Simulation summary

## chalcopyrite cadmium germanium arsenide [I4̄2d]
DFT (PBEsol) results
modulus of rigidity (Hill average): 28.71 GPa
Young's modulus (Voigt–Reuss–Hill average): 74.41 GPa
c11: 89.05 GPa
c12: 47.60 GPa
c13: 48.52 GPa
c33: 80.13 GPa
experiment: shear modulus 29.5 GPa, Young's modulus 76.2 GPa, C11 98 GPa (single crystal), C12 60.5 GPa (single crystal), C13 59.6 GPa (single crystal), C33 83.4 GPa (chalcopyrite, single crystal, 290 K, ultrasonic wave velocity)

## trigonal BaIrO₆Sn [P312]
SevenNet-l3i5 (machine-learned potential) results
modulus of rigidity (Hill average): 31.91 GPa
Young's modulus (Voigt–Reuss–Hill average): 84.32 GPa
c11: 159.0 GPa
c12: 88.87 GPa
c13: 47.64 GPa
c33: 82.69 GPa

## cubic As₂Ir₂O₇ [Fd3̄m]
MACE-MPA-0 (machine-learned potential) results
modulus of rigidity (Hill average): 75.68 GPa
Young's modulus (Voigt–Reuss–Hill average): 198.2 GPa
c11: 280.3 GPa
c12: 119.8 GPa
c44: 72.78 GPa
Poisson's ratio νH in the Hill approximation: 0.309

## rhombohedral CoMoSi₄ [R3̄m]
MACE-MPA-0 (machine-learned potential) results
modulus of rigidity (Hill average): 62.26 GPa
Young's modulus (Voigt–Reuss–Hill average): 162.8 GPa
c11: 198.3 GPa
c12: 125.6 GPa
c13: 89.22 GPa
c33: 266.3 GPa

## tetragonal Au₅Pd₄ [I4/mmm]
EAM (force field) results
modulus of rigidity (Hill average): 35.41 GPa
Young's modulus (Voigt–Reuss–Hill average): 99.53 GPa
c11: 235.4 GPa
c12: 128.3 GPa
c13: 162.1 GPa
c33: 201.2 GPa

## triclinic C₁₆H₂₂Br₆F₂As₂Sn [P1̄]
PET-MAD-S 1.6+D3(BJ) (machine-learned potential) results
modulus of rigidity (Hill average): 4.23 GPa
Young's modulus (Voigt–Reuss–Hill average): 11.04 GPa
Poisson's ratio νH in the Hill approximation: 0.306

## monoclinic AgCo₄Cu₃ [Cm]
PET-OMat-S (machine-learned potential) results
modulus of rigidity (Hill average): 55.22 GPa
Young's modulus (Voigt–Reuss–Hill average): 147.7 GPa
Poisson's ratio νH in the Hill approximation: 0.337
longitudinal wave velocity of the polycrystalline aggregate: 4.957 km/s
vt (polycrystal): 2.458 km/s
θD from elastic constants: 357.4 K

## hexagonal Ag₂MgY [P6₃/mmc]
MACE-MPA-0 (machine-learned potential) results
modulus of rigidity (Hill average): 28.89 GPa
Young's modulus (Voigt–Reuss–Hill average): 75.34 GPa
c11: 98.09 GPa
c12: 45.13 GPa
c13: 42.73 GPa
c33: 121.0 GPa

## SiSn [P63mc]
r2SCAN meta-GGA results
modulus of rigidity (Hill average): 42.41 GPa
Young's modulus (Voigt–Reuss–Hill average): 104.1 GPa
c11: 126.8 GPa
c12: 37.84 GPa
c13: 24.48 GPa

## rhombohedral ordered AlP₀.₅As₀.₅ [R3̄m], same cell size and shape as Ga₂PAs
PET-OMat-S+D3(BJ) (machine-learned potential) results
modulus of rigidity (Hill average): 37.59 GPa
Young's modulus (Voigt–Reuss–Hill average): 96.93 GPa
c11: 133.8 GPa
c12: 53.46 GPa
c13: 39.93 GPa
c33: 156.0 GPa

## L12 AlCu₃
MACE-MPA-0 (machine-learned potential) results
modulus of rigidity (Hill average): 46.60 GPa
Young's modulus (Voigt–Reuss–Hill average): 125.2 GPa
c11: 156.3 GPa
c12: 121.3 GPa
c44: 87.58 GPa
Poisson's ratio νH in the Hill approximation: 0.343
experiment: AlCu3 (bcc, Im-3m): Young's modulus 81.4 GPa (polycrystal, 873 K)

## Sr2ZrTiO6 [P21/c]
SevenNet-0 (machine-learned potential) results
modulus of rigidity (Hill average): 81.87 GPa
Young's modulus (Voigt–Reuss–Hill average): 209.3 GPa
Poisson's ratio νH in the Hill approximation: 0.279
longitudinal wave velocity of the polycrystalline aggregate: 7.215 km/s
vt (polycrystal): 3.997 km/s
θD from elastic constants: 559.6 K

## trigonal Ga₆Hf₁₀N [P3̄1m]
PET-MAD-S 1.6 (machine-learned potential) results
modulus of rigidity (Hill average): 75.27 GPa
Young's modulus (Voigt–Reuss–Hill average): 184.9 GPa
c11: 243.1 GPa
c12: 75.65 GPa
c13: 60.68 GPa
c33: 163.4 GPa

## hexagonal AgAuCs₂S₂ [P6̄m2]
vdW-DF3-opt1 results
modulus of rigidity (Hill average): 16.11 GPa
Young's modulus (Voigt–Reuss–Hill average): 42.59 GPa
c11: 76.06 GPa
c12: 51.78 GPa
c13: 18.02 GPa
c33: 51.93 GPa

## C6Br6 [P21/c]
PET-MAD-S 1.6+D3(BJ) (machine-learned potential) results
modulus of rigidity (Hill average): 6.08 GPa
Young's modulus (Voigt–Reuss–Hill average): 15.78 GPa
Poisson's ratio νH in the Hill approximation: 0.299

## trigonal HfPb₂Pd₉ [P3̄m1]
PET-OMat-S (machine-learned potential) results
modulus of rigidity (Hill average): 52.26 GPa
Young's modulus (Voigt–Reuss–Hill average): 138.6 GPa
c11: 209.1 GPa
c12: 98.57 GPa
c13: 91.54 GPa
c33: 216.5 GPa

## tetragonal Pd₃Sc₂Si₄Zn [P4̄m2], same cell size and shape as Y₂Pd₃ZnSi₄
MACE-MPA-0 (machine-learned potential) results
modulus of rigidity (Hill average): 18.45 GPa
Young's modulus (Voigt–Reuss–Hill average): 51.94 GPa
c11: 127.1 GPa
c12: 51.64 GPa
c13: 95.84 GPa
c33: 146.6 GPa

## monoclinic BaF₁₀Sc₂Sr [C2]
PET-MAD-S 1.6 (machine-learned potential) results
modulus of rigidity (Hill average): 19.72 GPa
Young's modulus (Voigt–Reuss–Hill average): 52.98 GPa
Poisson's ratio νH in the Hill approximation: 0.343
longitudinal wave velocity of the polycrystalline aggregate: 4.983 km/s
vt (polycrystal): 2.434 km/s
θD from elastic constants: 310.6 K

## monoclinic ordered HgS₀.₇₅Te₀.₂₅ [Pm]
PET-OMat-S (machine-learned potential) results
modulus of rigidity (Hill average): 11.04 GPa
Young's modulus (Voigt–Reuss–Hill average): 30.55 GPa
Poisson's ratio νH in the Hill approximation: 0.383
longitudinal wave velocity of the polycrystalline aggregate: 2.836 km/s
vt (polycrystal): 1.234 km/s
θD from elastic constants: 134.5 K

## rhombohedral Al₃As₂B₂Sb₃ [R3m]
PET-MAD-S 1.6 (machine-learned potential) results
modulus of rigidity (Hill average): 40.26 GPa
Young's modulus (Voigt–Reuss–Hill average): 101.0 GPa
c11: 114.5 GPa
c12: 37.95 GPa
c13: 37.64 GPa
c33: 170.0 GPa

## cubic Be₄FeSi [F4̄3m]
DFT (PBEsol) results
modulus of rigidity (Hill average): 159.4 GPa
Young's modulus (Voigt–Reuss–Hill average): 369.6 GPa
c11: 428.0 GPa
c12: 57.36 GPa
c44: 144.1 GPa

## rhombohedral Be₂HgSe₅Zn₂ [R3m]
SevenNet-l3i5 (machine-learned potential) results
modulus of rigidity (Hill average): 22.31 GPa
Young's modulus (Voigt–Reuss–Hill average): 58.89 GPa
c11: 80.68 GPa
c12: 36.88 GPa
c13: 34.98 GPa
c33: 123.7 GPa

## Cs2GaH4F [P4/mmm]
SevenNet-0 (machine-learned potential) results
modulus of rigidity (Hill average): 9.86 GPa
Young's modulus (Voigt–Reuss–Hill average): 24.55 GPa
c11: 29.91 GPa
c12: 5.55 GPa
c13: 11.32 GPa
c33: 28.99 GPa

## Na2LaReN4 [I-4]
PET-OMat-S (machine-learned potential) results
modulus of rigidity (Hill average): 21.52 GPa
Young's modulus (Voigt–Reuss–Hill average): 56.92 GPa
c11: 79.09 GPa
c12: 32.59 GPa
c13: 46.22 GPa
c33: 73.92 GPa

## trigonal As₂In₃Sb [P31m]
PET-OMat-S+D3(BJ) (machine-learned potential) results
modulus of rigidity (Hill average): 22.05 GPa
Young's modulus (Voigt–Reuss–Hill average): 57.69 GPa
c11: 81.39 GPa
c12: 39.74 GPa
c13: 26.75 GPa
c33: 101.7 GPa

## rhombohedral In₂S₂Se [R3̄m]
rev-vdW-DF2 results
modulus of rigidity (Hill average): 23.06 GPa
Young's modulus (Voigt–Reuss–Hill average): 57.79 GPa
c11: 110.2 GPa
c12: 37.72 GPa
c13: 19.10 GPa

## cubic Ba₃GeO₅ [P4̄3m]
r2SCAN meta-GGA results
modulus of rigidity (Hill average): 25.55 GPa
Young's modulus (Voigt–Reuss–Hill average): 69.06 GPa
c11: 101.2 GPa
c12: 65.59 GPa
c44: 32.53 GPa

## Zn2In2S2Se3 [P-3m1]
PET-MAD-S 1.6+D3(BJ) (machine-learned potential) results
modulus of rigidity (Hill average): 15.88 GPa
Young's modulus (Voigt–Reuss–Hill average): 42.24 GPa
c11: 88.49 GPa
c12: 43.84 GPa
c13: 16.92 GPa
c33: 58.00 GPa

## monoclinic Au₈GaZn₂ [C2/m]
PET-MAD-S 1.6 (machine-learned potential) results
modulus of rigidity (Hill average): 14.64 GPa
Young's modulus (Voigt–Reuss–Hill average): 41.91 GPa
Poisson's ratio νH in the Hill approximation: 0.431
longitudinal wave velocity of the polycrystalline aggregate: 2.781 km/s
vt (polycrystal): 0.967 km/s
θD from elastic constants: 127.0 K

## orthorhombic tritin tetroxide [Pbam]
DFT (PBEsol) results
modulus of rigidity (Hill average): 23.96 GPa
Young's modulus (Voigt–Reuss–Hill average): 60.35 GPa
Poisson's ratio νH in the Hill approximation: 0.260
longitudinal wave velocity of the polycrystalline aggregate: 3.423 km/s
vt (polycrystal): 1.951 km/s

## trigonal AgTe₂Y [P3̄m1]
PET-OMat-S+D3(BJ) (machine-learned potential) results
modulus of rigidity (Hill average): 20.79 GPa
Young's modulus (Voigt–Reuss–Hill average): 55.46 GPa
c11: 83.08 GPa
c12: 39.74 GPa
c13: 42.01 GPa
c33: 86.85 GPa

## monoclinic As₃SbSi₂Zn₂ [C2]
SevenNet-0 (machine-learned potential) results
modulus of rigidity (Hill average): 16.54 GPa
Young's modulus (Voigt–Reuss–Hill average): 45.57 GPa
Poisson's ratio νH in the Hill approximation: 0.378
longitudinal wave velocity of the polycrystalline aggregate: 4.238 km/s
vt (polycrystal): 1.879 km/s
θD from elastic constants: 220.0 K